First-principles data

crystal; symmetry; system; method; remark; result; experiment
InYSi2O7; C2; -; WC; doubtful; directional harmonic mean hole mass ⟨1/mh*⟩⁻¹ 2.451 m_0; -
alpha-dilithium oxide; -; -; MS2; -; average volume per atom 8 Å³/atom; volume 8.23 Å³/atom (diffraction)
elemental selenium; Pmma; -; vdW-DF-cx; doubtful: it relaxed to a cell whose proportions differ from the given one's by over 8%; "average DOS within approximately ±0.2 eV of the Fermi level 0.469 states/eV per atom; average Fermi velocity 12.67 10⁵ m/s"; -
magnesium chromate(VI); I4_1/amd; -; PBEsol; -; formation energy per atom -2.1 eV atom⁻¹; MgCrO4 (phase not stated): formation enthalpy -321.1 kcal/mol (298 K)
NiCoSi4; C2/m; -2.4% biaxial strain in the (001) plane, other dimensions held; LDA; -; average DOS within approximately ±0.4 eV of the Fermi level 0.169 states/eV per atom; -
NiCuIn; P3m1; -; r2SCAN+rVV10; -; calculated Eg 0.0 eV; -
β-trisilicon tetranitride; P6_3/m; +3% biaxial strain in the (11-20) plane; PBEsol; -; calculated Eg 3.6 eV; unstrained Si3N4 (amorphous): band gap 5.0 eV (approximate value)
MnFeCo4Ni2; P3m1; +2% biaxial strain in the (0001) plane; PBEsol; -; out-of-plane strain normal to (0001) -1.097 %; -
LuScInN3; Imm2; -; PBEsol; doubtful; calculated direct band gap 1.595 eV; -
TiHfCr2N4; P2/m; +1.2% shear strain between [100] and [010]; TPSS; doubtful; "average DOS within approximately ±0.2 eV of the Fermi level 0.244 states/eV per atom; spin polarization P close to the Fermi level -78.20 %; maximum atom-resolved spin moment 2.336 μB"; -
GaBP2; P-4m2; -; PBEsol; -; lowest zone-centre optic mode frequency (negative when imaginary) 164.0 cm^-1; -
nickel thiogallate; C2/m; +0.5% uniaxial strain along [010]; LDA; -; maximum atom-resolved spin moment 0.831 μB; -
MgPbSe2; P3m1; -; LDA; -; conduction-band effective mass 0.40 m_0; -
18R-zinc monosulfide; -; -; mBJ; -; directional harmonic mean hole mass ⟨1/mh*⟩⁻¹ 0.583 m_0; ZnS (phase not stated): hole mass 0.58 m_e
indium(II) sulfide; -; freestanding sheet, on the lattice of InSe; WC; without LO-TO splitting; ω_max(Γ) 271 cm^-1; -
ferroelectric lithium metaniobate; -; -; SevenNet-l3i5 (machine-learned potential); -; average volume per atom 11 Å³/atom; volume 10.62 Å³/atom (293 K, diffraction)